{"compound": "SrLaAgIn", "system": "(110) slab, about 8 Å thick, with Al for the outermost In", "method": "DFT (PBEsol)", "D(E) averaged from about 0.2 eV below to about 0.2 eV above E_F [states/eV per atom]": 0.817}
{"compound": "RuAl8(110) slab", "space_group": "I4/mmm, No. 139", "system": "11.9 Å film", "method": "hybrid DFT (HSE06)", "work function Φ [eV]": 4.65}
{"compound": "NbCuAl2", "space_group": "P4/mmm, No. 123", "system": "neutral interstitial N atom (N_i), 32-atom cell, from the pure elements", "method": "r2SCAN+SOC", "remark": "doubtful: it includes the strain energy of another functional's geometry", "E_f [eV]": 0.20}
{"compound": "TiMo2Al8", "space_group": "Cm, No. 8", "system": "neutral Mo vacancy (V_Mo) (next to 11 Al and 1 Ti), 33-atom cell, from the pure elements", "method": "PET-OMAD-S (machine-learned potential)", "E_f [eV]": 2.00}
{"compound": "FeCo6Ga3(010) slab", "space_group": "P21/m, No. 11", "system": "8.0 Å film", "method": "hybrid DFT (HSE06)", "remark": "doubtful: it includes the strain energy of another functional's geometry", "surface energy γ [J m-2]": 1.42}
{"compound": "Rb3KZn2Sn2", "space_group": "Pm, No. 6", "method": "hybrid DFT (HSE06)", "formation energy per atom [eV per atom]": -0.18}
{"compound": "LuAuSi(11-20) slab", "space_group": "P-6m2, No. 187", "system": "6.4 Å film", "method": "BEEF-vdW", "remark": "doubtful", "work function Φ [eV]": 4.36}
{"compound": "MnNi2Ga3(110) slab", "space_group": "P4/mmm, No. 123", "system": "5.8 Å film", "method": "hybrid DFT (HSE06)", "magnetization M [μ_B/atom]": 0.66}
{"compound": "TaPd2Cu(110) slab", "space_group": "P4/mmm, No. 123", "system": "6.0 Å film", "method": "r2SCAN+SOC", "surface energy γ [J m-2]": 2.03}
{"compound": "CoPtCu2(100) slab", "space_group": "I4/mmm, No. 139", "system": "7.3 Å film", "method": "AM05", "work function Φ [eV]": 4.68}
{"compound": "IrRh2Ni5", "space_group": "I4/mmm, No. 139", "system": "Ru on the Ir site (Ru_Ir), 1 in 4", "method": "DFT (PBEsol)", "a-axis lattice constant [Å]": 5.143, "lattice parameter c [Å]": 7.103, "average distance from the dopant site to its 12 nearest neighbors [Å]": 2.542, "relative variation of the volume per atom [%]": -0.228}
{"compound": "LaYAl2", "space_group": "P4/mmm, No. 123", "method": "DFT (PBEsol)", "D(E) averaged from about 0.2 eV below to about 0.2 eV above E_F [states/eV per atom]": 0.420, "average Fermi velocity [10⁵ m/s]": 4.515, "Voigt–Reuss–Hill shear modulus [GPa]": 35.03, "E_VRH [GPa]": 88.16, "elastic constant C11 [GPa]": 79.08, "elastic constant C12 [GPa]": 50.40}
{"compound": "IrNiRhAl4", "space_group": "Amm2, No. 38", "method": "HSE12s", "D(E) averaged from about 0.4 eV below to about 0.4 eV above E_F [states/eV per atom]": 0.278}
{"compound": "orthorhombic lanthanum disulfide(100) slab", "system": "4.0 Å film", "method": "DFT (r2SCAN)", "remark": "doubtful: the cells may differ in a second way, such as a distortion that only some of them made, so their differences needn't come from the stated change", "computed energy gap [eV]": 3.04}
{"compound": "YRh2NiSi2", "space_group": "Imma", "method": "r2SCAN-L", "D(E) averaged from about 0.4 eV below to about 0.4 eV above E_F [states/eV per atom]": 0.404}
{"compound": "Hf2WSi2", "space_group": "P4/mbm", "system": "(100) surface, 6.6 Å film", "method": "DFT (PBEsol)", "computed energy gap [eV]": 0.00}
{"compound": "barium nickelate", "space_group": "P63mc, No. 186", "system": "Rh on the Ni site (Rh_Ni), 1 in 6", "method": "GAM", "total magnetic moment per cell [μB]": 1.002, "largest atomic spin magnetic moment [μB]": 0.631}
{"compound": "Mn2FeGa", "space_group": "Fm-3m, No. 225", "method": "DFT (PBEsol)", "magnetization M [μ_B/atom]": 1.76, "measured": "Mn2FeGa (tetragonal Heusler (D0_22-type), I4/mmm): saturation moment per atom 0.1775 μB (5 K, magnetometry)"}
{"compound": "BaCo2Ga5(010) slab", "space_group": "Immm, No. 71", "system": "6.9 Å film", "method": "hybrid DFT (HSE06)", "remark": "doubtful: it includes the strain energy of another functional's geometry", "surface energy γ [J m-2]": 1.03}
{"compound": "Co2IrNi3GeSi5", "space_group": "Pmm2, No. 25", "method": "DFT (PBEsol)", "magnetization M [μ_B/atom]": 0.07}
{"compound": "MnS6F2", "space_group": "C2/m, No. 12", "system": "atomically thin sheet, 1 layer", "method": "r2SCAN+rVV10", "remark": "not the ground state", "valence band maximum below the vacuum level [eV]": 5.22}
{"compound": "ZrMnRh2", "space_group": "Fm-3m, No. 225", "system": "neutral Zr vacancy (V_Zr), 32-atom cell", "method": "PBEsol+DMFT", "largest long-lived d-shell local moment in the paramagnetic state [μB]": 4.061, "maximum equal-time d-shell moment [μB]": 4.149}
{"compound": "ordered In0.4Ga0.6N", "space_group": "I-4m2, No. 119", "system": "neutral Ga self-interstitial (Ga_i), 50-atom cell, from the pure elements", "method": "DFT (r2SCAN)", "E_f [eV]": 5.80}
{"compound": "FeGaAl", "space_group": "I4mm, No. 107", "method": "DFT (r2SCAN)", "computed widest band gap in the vicinity of the Fermi level [eV]": 0.249, "computed highest occupied to lowest unoccupied eigenvalue gap [eV]": 0.249}